Crystal, Symmetry, experiment, Theory, Remark, net spin moment [μ_B/atom]
Au5Pd6Ge, No. 71, -, r2SCAN meta-GGA, -, 0.00
anti-Ruddlesden–Popper Ca4As2O, I4/mmm, -, r²SCANh, -, 0.00
Ga4Ba3, No. 71, -, r2SCAN meta-GGA, the magnetic order is undecided, 0.04
AlGeTe3, No. 148, -, r²SCAN+rVV10, -, 0.00
CCTO (Ti4Cu3CaO12), -, -, r2SCAN meta-GGA, -, 0.00
SrIn2O4, Pnma, -, r²SCAN+rVV10, -, 0.00
Ge2V3O8, No. 64, -, HSE06 hybrid DFT, -, 0.00
FeCo3Ni3, I4mm, -, r2SCAN meta-GGA, -, 1.49
BiScO3, R3c, -, r2SCAN meta-GGA, -, 0.00
C15H14ON2, P-1, -, r²SCAN+D4, -, 0.00
MoTi4C5, No. 87, -, r2SCAN meta-GGA, -, 0.00
InHf2C MAX phase, No. 194, -, r2SCAN meta-GGA, -, 0.00
HgAg2GeO4, No. 42, -, r2SCAN meta-GGA, -, 0.00
Ir3Sm2Ge5, No. 72, -, r2SCAN meta-GGA, 4f moments left out, 0.00
Hf15SiO32, No. 115, -, r²SCAN+rVV10, -, 0.00
ordered Mg0.75Zn0.25S, No. 31, -, r²SCAN+rVV10, -, 0.00
SnTi3O8, No. 65, -, r²SCAN+U+rVV10, -, 0.00
Co8Fe, No. 139, -, r2SCAN meta-GGA, -, 2.03
ReW3, No. 225, -, r2SCAN meta-GGA, -, 0.00
augelite (Al2PO7H3), -, -, r2SCAN meta-GGA, -, 0.00
Au5Ca6, No. 71, -, r2SCAN meta-GGA, -, 0.00
As, No. 217, -, r²SCAN+rVV10, -, 0.00
NbCeO4, No. 88, -, r2SCAN meta-GGA, the magnetic order is undecided, 0.17
L10 PtFe, No. 123, net moment 1.7 μB/atom, r2SCAN meta-GGA, -, 1.78
Gd3NSe3, No. 62, -, r²SCAN+rVV10, -, 0.00
Li2Ni3Zn4, P-3m1, -, DFT (PBEsol), -, 0.00
Sr3Au8, Immm, -, MS2, -, 0.00
Te2O5, No. 4, -, r²SCAN0, -, 0.00
CaBe2Ge2-type Pt2BaAs2, -, -, r2SCAN meta-GGA, -, 0.00
BaS2, No. 15, -, r²SCANh, -, 0.00
Mn2Si, No. 194, -, r2SCAN meta-GGA, -, 2.01
CaY6Si2S14, P3, -, r2SCAN meta-GGA, -, 0.00